DFT results

formula & symmetry & case & theory & remark & calculated band gap [eV] & expt. \\
\hline
β-Ga2O3 (100) surface & - & t_film = 11.9 Å & LDA & - & 2.16 & bulk Ga2O3 (β, C2/m): optical gap = 4.7 eV (single crystal, (100) face, UV transmission) \\
AlIn5N6 (10-10) surface & P31m & t_film = 10.5 Å & HSE06@PBE & - & 1.34 & - \\
AgAlW2O8 & P2/c & - & HSE03 & - & 3.20 & - \\
In2GaSb3 (010) surface & Imm2 & t_film = 13.5 Å & r2SCAN & - & 0.53 & - \\
SrSi2 & P-3m1 & (11-20) surface, 4.0 Å film & vdW-DF-cx & - & 0.00 & bulk SrSi2 (P4332): band gap = 0.04 eV (polycrystal, electrical transport) \\
Ga2AlAs3 (010) surface & Imm2 & t_film = 6.0 Å & HSE06@PBE & - & 0.82 & - \\
ScGaN2 & P3m1 & (11-20) surface, 10.2 Å film & PBEsol & - & 1.92 & - \\
GeSb2Te4 & R3m & sheet, 2 layers thick & HSEsol & doubtful: the step to a band edge, which was taken from another method's bands, may not hold here & 0.00 & - \\
ordered Mg0.875Zn0.125 & P-6m2 & - & r2SCAN & - & 0.00 & - \\
InGaSSe & P6_3mc & sheet, 1 layer thick & r²SCAN+D3(BJ) & - & 1.79 & - \\
rhombohedral NaNbO3 (11-20) surface & R3c & t_film = 10.8 Å & PBE0@PBE & - & 5.20 & bulk NaNbO3 (Pbcm): band gap = 3.28 eV (approximate) \\
Na5LiC6 & Imm2 & (010) surface, 6.1 Å film & PBEsol & - & 3.43 & - \\
Cs2Se3 & Cmc2_1 & - & HSE06 & - & 1.67 & - \\
Bi2Te3 & R-3m & sheet, 2 layers thick & LDA & - & 0.51 & Bi2Te3 (rhombohedral tetradymite, R-3m): band gap = 0.14 eV (film, 10 layers, 300 K, ARPES) \\
SnSiO4 & I41/amd & (110) surface, 4.6 Å film & revPBE+D3(BJ) & - & 1.69 & - \\
alpha-quartz GeO2 (0001) surface & P3_121 & t_film = 7.5 Å & PBEsol+D3 & - & 2.56 & bulk GeO2 (hexagonal, quartz type, P3121): band gap = 6.6 eV \\